Gd₂MgO₄ (Pnma, orthorhombic) by r2SCAN meta-GGA → net magnetization 0.00 μB per atom
Ca₃V₁₀O₂₅ (P1, triclinic) by r2SCAN+U → formation enthalpy -2.60 eV atom⁻¹
KBa₂Al₂F₁₁(101) (I4/mmm, tetragonal) by r2SCAN meta-GGA → surface formation energy 0.38 J/m^2
Sm₃TmO₆ (R-3, rhombohedral) by r2SCAN+rVV10 → formation enthalpy -3.85 eV atom⁻¹
BaEr₂Te₄ (Pnma, orthorhombic) by HSE06 hybrid DFT (remark: 4f levels left out) → theoretical smallest direct band-gap energy E_g,dir 1.35 eV, bandgap calculated with spin–orbit coupling (SOC) 1.12 eV
Li3TcN3 (P21/c) by HSE06 hybrid DFT → theoretical smallest direct band-gap energy E_g,dir 2.31 eV
Rh₂CdGe (Fm-3m, cubic) by r2SCAN meta-GGA → shear elastic modulus 8 GPa, Young's modulus 24 GPa
Ti₄BN₃ (C2/m, monoclinic) by r2SCAN meta-GGA → shear elastic modulus 190 GPa, Young's modulus 461 GPa
Ge2Se3 (P21/c) by r2SCAN+rVV10 → volume per atom 26.4 Å3/atom
Ba₂Si₃O₈ (P2₁, monoclinic) by r2SCAN meta-GGA → bulk modulus K 63 GPa
Co₂Ga₂Ge(02-21) (P-3m1, trigonal), spin-unpolarized by r2SCAN+rVV10 → surface formation energy 1.81 J/m^2
Rh₁₆W₇TeO₄₈ (Fmmm, orthorhombic) by r2SCAN meta-GGA → formation enthalpy -1.47 eV atom⁻¹
ScS (P6₃/mmc, hexagonal) by DFT (PBEsol) → volume per atom 17.1 Å3/atom [observed: ScS (Fm-3m): volume = 17.23 Å³/atom (diffraction)]
SrLaAuS₃ (Cmcm, orthorhombic) by r2SCAN+rVV10 → smallest principal effective mass of holes 0.74 m0, hole effective mass in the heaviest direction 2.25 m0, splitting between the spin-up and spin-down valence band maxima 0.00 eV, separation ΔE between the top valence band and the next lower band at the hole band edge 0.04 eV
Cu₂InAlSe₂S₂ (P1, triclinic) by r2SCAN meta-GGA → mass density 4.79 g/cm3, energy above the convex hull of competing phases 43 meV atom⁻¹, E_coh 3.82 eV atom⁻¹
ScHfAlSi₂(011) (Imm2, orthorhombic) by r2SCAN meta-GGA → surface formation energy 1.58 J/m^2